Calculated properties

DFT-PBE gives TaCuO3 in Cmcm a computed E_g^dir of 1.548 eV. As measured, TaCuO3 (R-3c) has a band gap of 2.23 eV (powder, diffuse reflectance).
PBE+D3(BJ) predicts that AlB3N3P in Pmm2 has a volume of 11.1 Å^3/atom.
MACE-MPA-0 (machine-learned potential) predicts that HfVCN in P4/mmm (ε_biax = +1% in the (001) plane) has an E_strain of 3.743 meV per atom and an average in-plane stress (tensile positive) of 5.412 GPa.
DFT-r2SCAN gives B3 TiC a m_e* of 0.57 m_e.
PET-OMAD-S+D3(BJ) (machine-learned potential) predicts that PbSi2C3 in P3m1 has a heat of formation of 0.51 eV per atom.
DFT-PBE predicts that NiAs-type MoN (+2% [1-100] uniaxial strain) has an avg. transverse strain ε_T of -0.484 %.
WC predicts that Ni5Fe in P-3m1 (pressurized to 4 GPa) has a magnetic moment of 0.96 μ_B/atom.
PBE+D3(BJ) gives TiSiS4 in P-4m2 (remark: doubtful) a low-frequency dielectric constant of 10.1.
r2SCAN+D3(BJ) predicts that ordered In0.5Ga0.5S in P-6m2 has a directionally averaged hole effective mass (harmonic mean) of 0.411 m_e.
rVV10 predicts that Cd3Sn5O8 in Cm (same cell size and shape as Sn5Ge3O8) has a mean density of states in a window of roughly ±0.4 eV centred on E_F of 0.199 states/eV per atom.
LDA (VWN) predicts that MoSSe in P-6m2 (-1.6% [1-100] uniaxial strain) has a computed E_g^dir of 0.974 eV.
PET-OMAD-S (machine-learned potential) gives Al2AsP in P-4m2 a volume of 21.6 Å^3/atom.